First-principles data

crystal & symmetry & system & theory & remark & result & experimental value \\
\hline
NiO & R-3m & +1.2% biaxial strain parallel to (11-20) & PBEsol & - & c-axis length 7.175 Å; ρ_calc 7.016 g/cm³; nearest-neighbor distance averaged over all atoms 2.059 Å; shortest bond length from Ni to its first coordination sphere 2.059 Å; longest Ni–X distance (X = first-shell neighbor) 2.085 Å; εzz (z normal to the (11-20) plane) -1.271 % & unstrained NiO (trigonal, R-3m): density 6.79 g/cm³ (296 K, X-ray density); unstrained NiO (trigonally distorted rock salt, R-3m): a = 2.956, c = 7.228 Å (hexagonal setting, powder X-ray diffraction) \\
V5Cd2C3 & R-3m & - & PBE & - & formation energy -0.3 eV per atom & - \\
Li2CdSiS4 & I-4 & -2% uniaxial strain parallel to [001] & PBE & - & mean transverse normal strain 0.839 % & - \\
In2NP & P3m1 & - & SCAN & - & density of states N(E) averaged over approximately EF ± 0.2 eV 0.099 states/eV per atom & - \\
ZrPtS4 & P2/m & - & LDA & - & theoretical Eg 0.5 eV & - \\
RuCo7 & Amm2 & +1% uniaxial strain parallel to [010] & PBE & - & longest Ru–X distance (X = first-shell neighbor) 2.566 Å; mean transverse normal strain -0.212 % & - \\
TaNb2N3 & C2/m & - & PBE & doubtful: it includes the strain energy of another functional's geometry & formation energy -1.0 eV per atom & - \\
AlWN2 & Imm2 & - & AM05 & - & density of states N(E) averaged over approximately EF ± 0.2 eV 0.316 states/eV per atom; Fermi velocity averaged over the Fermi surface 3.870 10⁵ m/s & - \\